Calculated properties

Within HSE06, Zn<sub>3</sub>In<sub>2</sub>S<sub>6</sub> [#156] is found to have an E<sub>f</sub> of -0.76 eV/atom.

In experiments on MnBr2 (P-3m1), the formation enthalpy is -384.9 kJ/mol (hexagonal, 298 K). MnBr<sub>2</sub> (manganese dibromide) [#164] was studied in PBE+D3 (remark: D3 may have made this false), where its E<sub>f</sub> equals -0.83 eV/atom.

In experiments on CaMgSi2O6 (C2/c), the volume is 10.93 Å³/atom (10 K, diffraction). Within vdW-DF2, clinopyroxene calcium magnesium disilicate is found to have a V/N of 11.6 Å^3/atom.

Experimentally, NdB4 (P4/mbm) has a = 7.225, c = 4.103 Å (UB4 type). Within SCAN, NdB<sub>4</sub> (neodymium tetraboride) [#127] is found to have a lattice parameter a of 7.210 Å and a lattice parameter c of 4.110 Å.